Computed values

| formula | space group | case | theory | remark | result | experimental value |
|---|---|---|---|---|---|---|
| P2Se5 | Fdd2, No. 43 | +1.2% equibiaxial strain in (100) | DFT-PBEsol | - | hole effective mass m_h* harmonically averaged over directions 0.819 m_0; E_strained − E_unstrained 0.044 meV atom⁻¹; average in-plane stress (tensile positive) 0.212 GPa | - |
| Pb2GaNbO6 (lead gallium niobium oxide) | P4/mmm, No. 123 | fixed Pb2InNbO6 cell | DFT-PBE | - | calculated minimum vertical band gap 1.568 eV | - |
| Al2O3 (aluminum oxide) | R3m, No. 160 | at p = 7.5 GPa | PBE+D3(BJ) | doubtful: it includes the strain energy of another functional's geometry | enthalpy relative to the C2/m phase 60.98 meV atom⁻¹ | - |
| L11 CuPt | R-3m, No. 166 | - | DFT (LDA) | - | average DOS within approximately ±0.2 eV of the Fermi level 0.435 states/eV per atom; mean carrier speed at the Fermi energy 7.272 10⁵ m/s | - |
| cubic perovskite ZnRbF3 | Pm-3m, No. 221 | - | SevenNet-0 (machine-learned potential) | - | polycrystalline Poisson's ratio ν (Hill average) 0.298; polycrystalline P-wave velocity 4.792 km s⁻¹; transverse wave speed c_T in a polycrystalline solid 2.571 km s⁻¹; elastic Debye temperature θ_D 348.9 K | - |
| MgGeN2 | R3m, No. 160 | - | DFT-PBEsol | - | bulk modulus B 140 GPa | - |
| Al3Ga4As6P | I-4m2, No. 119 | - | GFN1-xTB (tight binding) | - | elastic tensor component C44 39.69 GPa; polycrystalline Poisson's ratio ν (Hill average) 0.283; Vickers hardness (empirical model) 4.619 GPa; polycrystalline P-wave velocity 4.819 km s⁻¹; transverse wave speed c_T in a polycrystalline solid 2.649 km s⁻¹; elastic Debye temperature θ_D 309.7 K | - |
| HfPtSi | F-43m | - | DFT-PBE | - | V/N 18.9 Å³ per atom | HfPtSi (Pnma): volume 15.91 Å³/atom (diffraction) |
| TiRhPdSn | F-43m | at 15 GPa | DFT-PBE | - | average DOS within approximately ±0.2 eV of the Fermi level 0.853 states/eV per atom; mean carrier speed at the Fermi energy 2.540 10⁵ m/s | - |
| ordered Ge0.5Si0.5O2 | P21, No. 4 | +0.8% equibiaxial strain in (001) | DFT-PBEsol | - | E_strained − E_unstrained -0.025 meV atom⁻¹; average in-plane stress (tensile positive) 0.358 GPa | - |
| WC-type TaN | - | +1.5% equibiaxial strain in (0001) | DFT-r2SCAN | - | average DOS within approximately ±0.2 eV of the Fermi level 0.029 states/eV per atom; E_strained − E_unstrained 12.02 meV atom⁻¹; average in-plane stress (tensile positive) 11.80 GPa | - |
| TaOSe | Pmn21, No. 31 | - | revPBE | - | average DOS within approximately ±0.2 eV of the Fermi level 0.554 states/eV per atom | - |
| VO2 (vanadium oxide) | I41/amd, No. 141 | - | DFT-PBEsol | - | E_f -2.42 eV atom⁻¹ | VO2 (distorted TiO2 type, P21/c): formation enthalpy -718 kJ/mol |
| FeGe2 | Fmmm | -1% biaxial strain in the (110) plane | DFT-PBE | doubtful: the run may have ended in a false, metastable or unconverged electronic or spin state | average DOS within approximately ±0.4 eV of the Fermi level 0.443 states/eV per atom; largest on-site spin moment 1.279 μ_B | unstrained FeGe2 (I4/mcm): ordered moment 1 μB (for Fe, 4.2 K, approximate) |
| SnMgO2 (tin magnesium oxide) | - | free-standing 2D crystal, uniaxial strain ε_xx = +3%, x ∥ shortest lattice vector | DFT-PBE | - | average nearest-neighbor distance ⟨d_NN⟩ 2.063 Å; geometric thickness (center to center of the outermost atoms) 1.459 Å; smallest first-neighbour distance of tin 2.259 Å; maximum distance from Sn to its first-shell neighbors 2.273 Å; in-plane transverse strain -2.051 % | - |
| 2H-SnS2 | P-3m1, No. 164 | - | PBE+D3 | - | bulk modulus B 36 GPa | bulk modulus 29 GPa (berndtite, single crystal, isothermal, linear P-V fit to 5 GPa, static compression) |
| zinc-blende AlAs | F-43m, No. 216 | - | DFT-PBEsol | - | effective mass of electrons 0.32 m_0 | electron mass 0.71 m_e (low temperature) |
| TiAl2 | Cmcm | - | MACE-MPA-0 (machine-learned potential) | - | E_f -0.37 eV atom⁻¹ | - |
| ordered BiSbS1.5Se1.5 | R3m, No. 160 | +0.5% axial strain in the [1-100] direction | PBE+D3(BJ) | - | mean strain normal to the load axis -0.166 % | - |
| InB3N2P2 | P21/m, No. 11 | - | PBE+D3(BJ) | - | E_f 0.04 eV atom⁻¹ | - |
| Cd2PI | R3m | -1.5% biaxial strain in the (0001) plane | DFT (LDA) | - | minimum optical phonon frequency ω_min at the Γ point (imaginary modes negative) 30.15 cm-1 | - |
| BaO (barium oxide) | P4/nmm, No. 129 | - | DFT-HSE06 | - | calculated minimum vertical band gap 4.992 eV | BaO (NaCl type, Fm-3m): smallest direct gap 3.98 eV (single crystal, 2 K, direct gap at X point) |
| Sr5Si3 | I4/mcm | +1.5% biaxial strain in the (001) plane | PET-OMat-S (machine-learned potential) | - | V/N 33.2 Å³ per atom | unstrained Sr5Si3 (I4/mcm): volume 32.17 Å³/atom (298 K, diffraction) |
| Co6TiSi2Ge4 | P-6m2, No. 187 | - | DFT-PBE | - | calculated electronic band gap 0.00 eV | - |